First-principles data

Task: estimate the SevenNet-l3i5+D3(BJ) (machine-learned potential) result for beryllium diphosphide [P21/c, #14].
Answer: volume per atom 15.6 Å3/atom

Task: estimate the mBEEF result for WNb6 [I4/mmm, #139].
Answer: D(E) averaged from about 0.2 eV below to about 0.2 eV above E_F 1.289 states/eV per atom

Task: estimate the DFT-HSE06 result for SrCaTe4 [P4/nbm] (+0.8% uniaxial strain along [110]).
Answer: a-axis length 6.970 Å, lattice parameter c 8.220 Å, density ρ 5.307 g/cm^3, average nearest-neighbour interatomic distance 2.976 Å, minimum first-shell distance around Ca 3.323 Å and d_max from Ca to its first coordination shell 3.334 Å

Q: What does PET-OMat-S (machine-learned potential) give for TiNbCo2Cu [P42/mnm, #136]?
A: The volume per atom is 13.8 Å3/atom.

Task: estimate the HSE12s+SOC result for GaCdBi2 [Fm-3m].
Answer: volume per atom 27.2 Å3/atom

Q: What does DFT-PBEsol give for ordered KI1.5Br0.5 [C2/m, #12]?
A: The average electron effective mass is 0.60 m0.

Task: estimate the DFT-PBEsol result for Zr4NiGaN2 [P-6m2, #187].
Answer: volume per atom 15.1 Å3/atom

Task: estimate the MACE-MPA-0 (machine-learned potential) result for FePt6Zn [P4/mmm, #123].
Answer: VRH shear modulus G 82.34 GPa, Young's modulus (Voigt–Reuss–Hill average) 220.0 GPa, C11 299.7 GPa, C12 181.5 GPa, C13 188.2 GPa and C33 297.8 GPa

Q: What does PET-OMat-S (machine-learned potential) give for Ba2SrIn2As4 [C2/m]?
A: The VRH shear modulus G is 15.91 GPa, the Young's modulus (Voigt–Reuss–Hill average) is 41.37 GPa, the Poisson's ratio (Hill) is 0.300, the v_L (polycrystal) is 3.247 km/s, the polycrystalline transverse sound velocity is 1.735 km/s and the Θ_D (elastic) is 183.4 K.

Q: What does vdW-DF-cx give for Na2ScBiSe2S2 [P2/m, #10] (ε_biax = +1.5% in the (001) plane, all other strains zero)?
A: The hole effective mass (harmonic mean over directions) is 0.422 m0, the strain energy is 3.592 meV atom⁻¹ and the average in-plane normal stress (+ tensile, − compressive) is 1.759 GPa.

Task: estimate the DFT-r2SCAN result for SmCo3B [Pm-3m, #221] (in the unit cell of SmRh3B).
Answer: magnetization M 1.79 μB/atom

Task: estimate the PET-OMat-S (machine-learned potential) result for NbCo2 [P63/mmc] (-1.6% biaxial strain in the (0001) plane).
Answer: strain energy 8.563 meV atom⁻¹ and average in-plane normal stress (+ tensile, − compressive) -6.919 GPa

Q: What does HSE03 give for Ba2MnO3 [P-3m1, #164]?
A: The maximum spin magnetic moment on a single atom is 4.594 μB.

Task: estimate the vdW-DF-cx result for Ag2Zn3Al3 [R32, #155] (remark: doubtful).
Answer: D(E) averaged from about 0.2 eV below to about 0.2 eV above E_F 0.179 states/eV per atom

Task: estimate the DFT-PBEsol result for Fe2Pt3Pd7 [C2/m, #12] (strained +1.8% in shear between [010] and [100]).
Answer: magnetization M 0.76 μB/atom

Task: estimate the DFT-PBEsol result for InSnO3 [P-31m, #162].
Answer: energy at which optical absorption first reaches 10 per micrometre 2.634 eV, reflectivity R(λ = 589 nm) 16.76 %, n at 589 nm 2.347, k (589 nm) 0.274, n at 193 nm 1.801 and k (193 nm) 0.848

Q: What does DFT-PBEsol give for Zr4Ru [R-3m, #166]?
A: The formation energy per atom is -0.24 eV atom⁻¹.

Task: estimate the DFT-HSE06 result for Ti2PtNiSi2 [R3m, #160].
Answer: computed E_g 1.29 eV

Q: What does PET-OMat-S (machine-learned potential) give for ZrNbNi2Si4 [P4mm, #99]?
A: The VRH shear modulus G is 87.88 GPa, the Young's modulus (Voigt–Reuss–Hill average) is 219.5 GPa, the C11 is 243.5 GPa, the C12 is 110.3 GPa, the C13 is 101.7 GPa and the C33 is 202.1 GPa.

Task: estimate the PBE0@PBE result for caesium auride [Pm-3m, #221] (at 4 GPa).
Answer: computed direct band gap 1.535 eV

In experiments on CrB2 (P6/mmm), the ordered moment is 0.5 μB (hexagonal C32 (AlB2-type), single crystal, for Cr, neutron scattering).
Task: estimate the DFT (LDA) result for AlB2-type chromium diboride.
Answer: D(E) averaged from about 0.4 eV below to about 0.4 eV above E_F 0.660 states/eV per atom and maximum spin magnetic moment on a single atom 1.393 μB

Task: estimate the DFT-HSE06 result for NaNbS2 [P-6m2, #187] (under biaxial strain of -3% in the (0001) plane).
Answer: lattice strain Δd/d_0 of the (0001) planes 1.415 %

Task: estimate the DFT-HSE06 result for OsTlBr6 [R-3m, #166] (+1.5% uniaxial deformation along [11-20], cell otherwise fixed).
Answer: maximum spin magnetic moment on a single atom 2.124 μB

Task: estimate the PET-OMat-S (machine-learned potential) result for Ta3WS6 [R3, #146].
Answer: VRH shear modulus G 42.05 GPa, Young's modulus (Voigt–Reuss–Hill average) 113.8 GPa, C11 146.3 GPa, C12 102.9 GPa, C13 126.2 GPa and C33 194.7 GPa

Task: estimate the rev-vdW-DF2 result for Ca2Ir3As4 [P4mm, #99] ([001] axis strained uniaxially by -0.75%) (remark: doubtful).
Answer: D(E) averaged from about 0.2 eV below to about 0.2 eV above E_F 0.402 states/eV per atom

Q: What does DFT-HSE06 give for HfZr4Hg [P4/mmm, #123] (remark: doubtful: it includes the strain energy of another functional's geometry)?
A: The formation energy per atom is -0.04 eV atom⁻¹.

Task: estimate the DFT-PBEsol result for CuAl3As2Te2 [P-4m2].
Answer: volume per atom 24.9 Å3/atom

Task: estimate the DFT (LDA) result for carbon diselenide [Pbcn, #60] (at 6 GPa) (remark: doubtful).
Answer: hole effective mass (harmonic mean over directions) 0.383 m0

Q: What does MACE-MPA-0 (machine-learned potential) give for Fe2Co9Pd [P3m1, #156]?
A: The VRH shear modulus G is 69.14 GPa, the Young's modulus (Voigt–Reuss–Hill average) is 182.8 GPa, the C11 is 279.3 GPa, the C12 is 143.1 GPa, the C13 is 92.74 GPa and the C33 is 322.9 GPa.

Task: estimate the DFT-PBEsol result for KInSe [P21/m] (on the lattice of KInPo).
Answer: average nearest-neighbour interatomic distance 3.101 Å and mean bond length between the Se site and its 2 nearest neighbours 2.853 Å

Task: estimate the PET-OMAD-S+D3(BJ) (machine-learned potential) result for Ca2PbCl6 [P-31m, #162] (P-31m-ordered, unlike-pair fraction 67%).
Answer: volume per atom 26.8 Å3/atom

Task: estimate the PBEsol+DMFT result for H8Co3P2O12 [P21/c, #14].
Answer: maximum PM-phase persistent d-shell moment 2.896 μB and largest instantaneous d-shell magnetic moment 2.914 μB